[PBEsol+DMFT] Fe6ZnGe in P4/mmm: maximum PM-phase persistent d-shell moment = 1.865 Bohr magnetons, max. instantaneous d moment = 2.355 Bohr magnetons
[r2SCAN] PbSrNa₂I₆ in #146: atomic volume = 42 A^3/atom
[HSE06] cubic barium tin oxide in #221: atomic volume = 14 A^3/atom [observed: volume = 13.87 Å³/atom (diffraction)]
[PET-OMat-S (machine-learned potential)] ZnVO3 in Cmcm: lowest q = 0 optical phonon frequency ν_opt (minus sign if imaginary) = 88.66 cm⁻¹
[MGGAC] SrK₂SiO₄ in #121 (remark: doubtful): directionally averaged hole effective mass (harmonic mean) = 3.044 m₀
[HSE06+BSE] SeOF2 in P21/m, at 3 GPa: binding energy Eb of the lowest-energy direct exciton = 2.635 eV, lowest bright exciton energy = 2.945 eV, real part of the complex refractive index at 589 nm with excitonic effects = 1.780
[PBEsol] AuMgBa in #129: bulk elastic modulus = 25 GPa
[HSE06] SnIn₄ in #12, -1.5% biaxial strain in the (001) plane: N(E) within ~0.2 eV of EF = 0.417 states/eV per atom, half-trace of the in-plane stress tensor (compression negative) = -1.690 GPa
[HSE06] InGaV2As4 in Amm2: net magnetic moment μ = 0.5 μB per atom
[BEEF-vdW] AlCuHf₂ in #47: atomic volume = 18 A^3/atom
[PET-MAD-S 1.6 (machine-learned potential)] GaInNa₂Se₄ in #82: Debye temperature from elastic wave velocities = 160.8 K
[PBEsol] Zn₂HgMgO₄ in #25 (remark: without LO-TO splitting): maximum zone-center phonon frequency (no LO-TO splitting) = 544 cm⁻¹
[r2SCAN] ZrTi₂N₃ in #139: atomic volume = 11 A^3/atom
[optB88-vdW] SnSbSe₃ in #148: lowest q = 0 optical phonon frequency ν_opt (minus sign if imaginary) = 40.12 cm⁻¹
[MACE-MPA-0 (machine-learned potential)] CuRhLaCa in #38: atomic volume = 24 A^3/atom
[r2SCAN-L] IrZnGa in P-62m (remark: doubtful: it includes the strain energy of another functional's geometry): E_f = -0.3 eV/atom